DFT results

In the lab, CoGe (P213) at ambient pressure shows a band gap of 0 eV (metallic, no gap). We ran DFT-HSE06 on FeSi-type cobalt monogermanide (under 4 GPa) and found that its computed bandgap is 0.00 eV.
As measured, unstrained SiC (3C, F-43m) has a band gap of 2.2 eV (298 K). We ran DFT-PBE on 3C-SiC (space group F-43m) (-1% uniaxial strain along [001]) and found that its computed bandgap is 1.24 eV.
Experiment gives unstrained ZnO (wurtzite, P63mc) a band gap of 3.4 eV (300 K). We ran PBEsol+D3(BJ) on wurtzite ZnO (space group P63mc) (+3% uniaxial strain along [0001]) and found that its computed bandgap is 0.64 eV.
When PdCu2O4 (space group I4_1/a) (with the lattice vectors of NiCu2O4) is calculated with DFT-r2SCAN, the computed bandgap is 0.00 eV.
When GeSi3O8 (space group P2/m) is calculated with GW (G0W0@PBE), the computed bandgap is 6.10 eV.
Experiment gives SrO (Fm-3m) at ambient pressure a band gap of 5.7 eV. We ran GW (G0W0@PBE) on rock-salt strontia (space group Fm-3m) (under 2 GPa) and found that its computed bandgap is 4.93 eV.
We ran DFT-r2SCAN on Ge3Si5C4 (space group Pm) ((100) biaxial strain, ε = -0.8%) and found that its computed bandgap is 0.00 eV.
We ran PW91 on WMoAl10 (space group P312) (at 4 GPa) and found that its computed bandgap is 0.00 eV.
When Ag3SBr (cubic anti-perovskite, Pm-3m) is measured, the band gap is 0.97 eV (film, photothermal deflection spectroscopy). When Ag3SBr (silver sulfide bromide) (space group R3) is calculated with DFT-HSE06, the computed bandgap is 1.34 eV.
We ran rVV10 on AsGa2N3 (space group Imm2) and found that its computed bandgap is 0.23 eV.
In the lab, unstrained BeO (wurtzite, P63mc) shows a band gap of 10.6 eV. We ran HSE06@PBE on β-beryllia ((001) biaxial strain, ε = +2%) and found that its computed bandgap is 8.79 eV.
When AgAsO3 (space group C2/c) is calculated with PBE0@PBE, the computed bandgap is 3.00 eV.
We ran DFT-PBEsol on YInN2 (space group R-3m) and found that its computed bandgap is 1.66 eV.
When BiSbS3 (space group Pnma) (with the lattice vectors of BiSbSe3) is calculated with HSE06@PBE, the computed bandgap is 2.01 eV.
We ran rSCAN on RuNiGe2 (space group P2_1/m) (+2.4% biaxial strain parallel to (001), zero out-of-plane strain) and found that its computed bandgap is 0.00 eV.
In experiments on unstrained BiSeBr (Pnma), the band gap is 1.5 eV (experimental value quoted from Springer Materials). When BiSeBr (space group Pnma) (-0.8% uniaxial strain along [100]) is calculated with HSE06@PBE, the computed bandgap is 2.13 eV.
We ran GLLB-SC on Cd3SeTe2 (space group P3m1) and found that its computed bandgap is 0.96 eV.
In experiments on Al0.5In0.5N (alloy, wurtzite, P63mc), the optical gap is 2.56 eV (film, sputtered on sapphire, degenerate n-type 10^20-10^21 cm-3, Burstein-Moss shifted). When InAlN2 (space group P3m1) (+2% biaxial strain parallel to (11-20), zero out-of-plane strain) is calculated with HSE06@PBE, the computed bandgap is 1.78 eV.
We ran r²SCAN+D4 on In2GaTe2Se (space group Immm) (under 2 GPa) and found that its computed bandgap is 0.00 eV.
We ran DFT-PBEsol on In2Al5 (space group C2/m) ((100) biaxial strain, ε = +0.5%) and found that its computed bandgap is 0.00 eV.
When In2GaAs3 (space group I-4m2) (+3% biaxial strain in the (001) plane) is calculated with revTPSS, the computed bandgap is 0.00 eV.
When CdZnS2 (space group P-4m2) (on the lattice of CdZnSe2) is calculated with HSE06@PBE, the computed bandgap is 1.83 eV.
We ran HSE06@PBE on GaAlN2 (space group P3m1) ((0001) biaxial strain, ε = -1%) and found that its computed bandgap is 4.28 eV.
In the lab, CdS (P63mc) shows a band gap of 2.4 eV (295 K). We ran mBJ on wurtzite CdS (space group P63mc) and found that its computed bandgap is 2.65 eV.
When a free-standing 2D crystal of SnCdSe2 (uniaxial strain of +1.5% parallel to the shortest primitive vector) is calculated with DFT-PBE, the computed bandgap is 1.25 eV.
We ran DFT-PBE on GaAl2NP2 (space group Imm2) and found that its computed bandgap is 0.48 eV.
When a free-standing 2D crystal of HfNBr (hafnium nitride bromide) is calculated with PBE0@PBE, the computed bandgap is 3.98 eV.
When HfZrCN (space group Cm) (-0.8% uniaxial strain parallel to [100]) is calculated with vdW-DF-cx, the computed bandgap is 0.00 eV.
When Sr2ZrSnO6 (space group P4/mmm) is calculated with DFT (LDA), the computed bandgap is 3.89 eV.
Measurements on unstrained Sr2TiO4 (Ruddlesden-Popper n=1 layered perovskite, tetragonal, I4/mmm) find a band gap of 3.33 eV (powder, UV-Vis diffuse reflectance). When Ruddlesden-Popper strontium orthotitanate (space group I4/mmm) ((110) biaxial strain, ε = +1%) is calculated with DFT-PBE, the computed bandgap is 1.95 eV.
When FeCoAu (space group Pmm2) is calculated with DFT-r2SCAN, the computed bandgap is 0.00 eV.
When unstrained Nb2CAs (P63/mmc) is measured, the band gap is 0 eV (a metal, no gap). When Nb2CAs MAX phase ((0001) biaxial strain, ε = +2.4%) is calculated with r²SCAN+rVV10, the computed bandgap is 0.00 eV.